When Ga3Te2Se (alloy, C2/m) is measured, the band gap is 1.78 eV (nanostructure, room-temperature photoluminescence). Within DFT (LDA), Ga<sub>3</sub>Te<sub>2</sub>Se (C2/m) is found to have a computed energy band gap of 0.87 eV.
Within DFT-r2SCAN, a N dopant on an O site (N<sub>O</sub>) (site 1 of 8) in MgZnO<sub>2</sub> (P3m1) (12.5% N doping) (remark: doubtful: the moment doesn't fit the electron count, so bands are partly filled on this k-mesh) is found to have a total spin magnetic moment of the cell of 0.744 Bohr magnetons and a largest local spin magnetic moment μ<sub>spin</sub> of 0.429 Bohr magnetons.
The (010) facet of GeSi<sub>2</sub>N<sub>4</sub> (P2<sub>1</sub>/m) (slab thickness = 4.5 Å) was studied in HSE06@PBE, where its computed energy band gap equals 1.77 eV.
In the lab, BN (cubic, F-43m) shows an electron affinity of -0.3 eV. Within rev-vdW-DF2, a free-standing 2D crystal of rhombohedral boron nitride (1 ML) is found to have an electron affinity χ of 1.68 eV.
A W dopant on a Nb site (W<sub>Nb</sub>) in TiNbGe<sub>2</sub>Si<sub>2</sub> (C2) (25% W doping) was studied in DFT-PBE, where its density of states within about 0.4 eV of the Fermi energy equals 0.357 states/eV per atom.
Within DFT-PBEsol, a (110) film of Cu (about 10 Å thick, with Ni for the outermost Cu) is found to have a vacuum work function of 4.65 eV.
The (100) facet of NiPt (C2/m) (slab thickness = 17.4 Å) was studied in CHGNet 0.3.0 (machine-learned potential), where its surface formation energy equals 1.24 J/m².
CaMnCoP<sub>2</sub> (I-4m2) was studied in PET-OMat-S (machine-learned potential), where its formation energy from the elements equals -0.87 eV per atom.
Within PBE+D3(BJ), a sheet of ZrTiSn2Se8 (P2/m) (2 layers) is found to have a vacuum work function of 5.72 eV.
AlInGaAs<sub>3</sub> (P1) was studied in PET-OMat-S+D3(BJ) (machine-learned potential), where its V/N equals 24.6 Å³ per atom.
Within PET-OMat-S+D3(BJ) (machine-learned potential), a Sb dopant on a W site (Sb<sub>W</sub>) (next to 3 S and 3 Se) in WMoSSe<sub>3</sub> (P3m1) (on 1 of 6 sublattice sites) is found to have a substitution energy of 4.38 eV.
A free-standing 2D crystal of Sn<sub>2</sub>PtS<sub>3</sub>Se<sub>3</sub> (Cm) (1 ML) was studied in rVV10, where its harmonic mean of the directional hole effective masses equals 0.419 m_e.